Simulation summary

rhombohedral ordered RuGe0.25Si0.75 [No. 146]
functional: GGA-PBE
energy of formation: -0.51 eV/atom

KO3Br [R3m]
functional: GGA-PBEsol
calculated smallest direct gap: 3.511 eV

tetragonal Sr2HfSnO6 [No. 123], at 4.5 gigapascals
functional: RPBE
volume: 14.0 Å³/atom

tetragonal MgSn5O6 [No. 99], +2.4% biaxial strain in (001), no Poisson relaxation
functional: MACE-MPA-0+D3(BJ) (machine-learned potential)
energy relative to the unstrained cell: 10.86 meV/atom
mean in-plane stress, positive in tension: 3.820 GPa

tetragonal LaIn2Sn [No. 123]
functional: r²SCAN
elastic constant C33: 83.53 GPa
elastic constant C44: 30.09 GPa
Poisson's ratio (Hill average): 0.290
longitudinal speed of sound in a polycrystal: 3.538 km/s
transverse speed of sound in a polycrystal: 1.923 km/s
elastic Debye temperature: 212.2 K

ordered AlSe0.5S0.5, two-dimensional crystal
functional: GGA-PBEsol
remark: doubtful
electron affinity: 4.04 eV

WMoO6, sheet, +2.4% uniaxial strain along a shortest lattice vector, other dimensions held
functional: GGA-PBE
mean distance to the nearest neighbour: 1.794 Å
height between the outermost atoms: 6.330 Å
shortest distance from Mo to its first shell of neighbours: 1.679 Å
longest distance from Mo to its first shell of neighbours: 2.106 Å

triclinic WO3 (tungsten trioxide) [No. 1], under biaxial strain of -2.25% in the (001) plane
functional: r²SCAN
calculated smallest direct gap: 2.936 eV
experimental value: unstrained WO3 (P21/c): smallest direct gap 3.5 eV (direct optical gap, photoelectrochemical)

rhombohedral Li6InAuS4 [No. 148]
functional: HSE06@PBE
calculated band gap: 2.00 eV

rhombohedral ordered GaP0.6As0.4 [No. 160]
functional: vdW-DF-C09
hole mass (harmonic mean over directions): 0.148 m_e

In2SeS [P-3m1]
functional: PBE+D3(BJ)
lowest optical phonon at the zone centre (negative if imaginary): 20.65 cm⁻¹

rhombohedral TlBiSe2 (thallium bismuth selenide) [No. 166], +2% biaxial strain in (0001), no Poisson relaxation
functional: GGA-PBEsol
energy relative to the unstrained cell: 6.684 meV/atom
mean in-plane stress, positive in tension: 1.888 GPa

triclinic ordered In0.5Ga0.25Al0.25P [No. 1], 54% unlike-species pairs, Cm ordering
functional: GFN1-xTB (tight binding)
energy relative to the Cm order with 46% unlike pairs: -5.456 meV/atom

HfVCSi [R3m], at 20 GPa
functional: GGA-PBEsol
mean Fermi velocity: 2.931 10⁵ m/s
spin polarisation near the Fermi level: 1.37 %
largest spin moment on one atom: 0.239 μB

hexagonal Ti6AlSiC4 [No. 187], +3% biaxial strain in (0001), no Poisson relaxation
functional: GGA-PBE
mean in-plane stress, positive in tension: 11.53 GPa

orthorhombic AuAg3 [No. 65]
functional: DFT-LDA
volume: 16.2 Å³/atom

triclinic HfSi2GeO8 [No. 2]
functional: DFT-LDA
mean electron mass: 0.50 m_e

rhombohedral potassium niobate, under biaxial strain of -0.8% in the (0001) plane
functional: DFT-LDA
lowest optical phonon at the zone centre (negative if imaginary): 129.3 cm⁻¹

Ni4TiSiO8 [F-43m], +1.6% uniaxial strain along [001]
functional: GGA-PBEsol
volume: 9.7 Å³/atom

tetragonal InCuO [No. 93]
functional: SCAN
density of states within about 0.4 eV of the Fermi level: 0.283 states/eV per atom

rhombohedral Ba2HgGa2O6 [No. 166]
functional: GGA-PBEsol
volume: 17.0 Å³/atom

hexagonal SiC (silicon carbide) [No. 187]
functional: GGA-PBE
remark: doubtful: it includes the strain energy of another functional's geometry
energy of formation: 1.04 eV/atom
experimental value: SiC (phase not stated): formation enthalpy -65.3 kJ/mol (298 K, marked uncertain)

tetragonal Ga2AlPAs2 [No. 119]
functional: DFT-LDA
remark: without LO-TO splitting
top optical phonon: 395 cm-1

orthorhombic ordered Ge0.5Si0.5O2 [No. 65], uniaxially strained by +1.5% along [100]
functional: PBE0@PBE
calculated smallest direct gap: 5.718 eV

bct C [I4/mmm]
functional: GGA-PBEsol
bulk modulus: 417 GPa
experimental value: C (diamond, Fd-3m): bulk modulus 442 GPa (ultrasonic measurement)

hexagonal NbReS4 [No. 187]
functional: DFT-LDA
density of states within about 0.2 eV of the Fermi level: 0.711 states/eV per atom
largest spin moment on one atom: 0.000 μB

orthorhombic Pb3GeSn2 [No. 44]
functional: GGA-PBEsol
volume: 35.5 Å³/atom

monoclinic BaSiF6 (barium hexafluorosilicate) [No. 10], keeping the BaTiF6 lattice
functional: GGA-PBE
calculated smallest direct gap: 1.799 eV

diaboleite (H4Pb2CuO4Cl2), under biaxial strain of +2% in the (001) plane
functional: CHGNet 0.3.0 (machine-learned potential)
energy relative to the unstrained cell: 2.066 meV/atom
mean in-plane stress, positive in tension: 1.017 GPa

rhombohedral RuH3 [No. 167]
functional: revPBE
density of states within about 0.4 eV of the Fermi level: 0.479 states/eV per atom
spin polarisation near the Fermi level: -14.28 %
largest spin moment on one atom: 0.336 μB

monoclinic Sn4Hf3GeN8 [No. 6], +1% biaxial strain in (100), no Poisson relaxation
functional: GGA-PBE
mean electron mass: 0.50 m_e

Ga2AlB3N6 [Amm2]
functional: PBE+D3(BJ)
remark: doubtful
hole mass (harmonic mean over directions): 0.841 m_e